DFT results

Bi2Sb2S3Te3 (space group Cm) by PBE+D3(BJ) => effective mass of electrons 0.14 m_e
HfZr3Ti2N6 (space group P-3m1, #164), neutral Zr vacancy defect (site 1 of 2), 48-atom host supercell, chemical potentials taken from the elemental phases by LAK (remark: doubtful: it includes the strain energy of another functional's geometry) => defect formation energy 1.25 eV
CoNi3Si8 (space group Pmmm, #47), neutral Ni interstitial, 24-atom simulation cell by PBEsol => density of states within about 0.4 eV of the Fermi energy 0.240 states/eV per atom
B2 YZn (space group Pm-3m) by PW91 => cell volume per atom 22.8 Å³ per atom [experiment: volume = 22.56 Å³/atom (diffraction)]
Ga5As3Sb2 (010) (space group Cm, #8), d_slab = 6.3 Å by PBE+D3(BJ) => theoretical minimum vertical band gap 0.633 eV [experiment: GaAs0.6Sb0.4 (alloy, F-43m): band gap = 0.95 eV (298 K, E0 transition; flash-evaporated films and bulk samples, optical measurement)]
tantalum monocarbide (space group I4/mmm, #139), neutral C vacancy defect, biaxially strained by -1.6% in the (001) plane, supercell of 32 atoms, carbon-rich by rSCAN (remark: doubtful: it includes the strain energy of another functional's geometry) => defect formation energy 0.73 eV
Lu2PBi (11-20) (space group R-3m, #166), d_slab = 8.0 Å by PBEsol => work function φ 4.00 eV
Co3Fe (111) (space group Pm-3m, #221), d_slab = 8.0 Å by LDA (VWN) => theoretical band gap 0.00 eV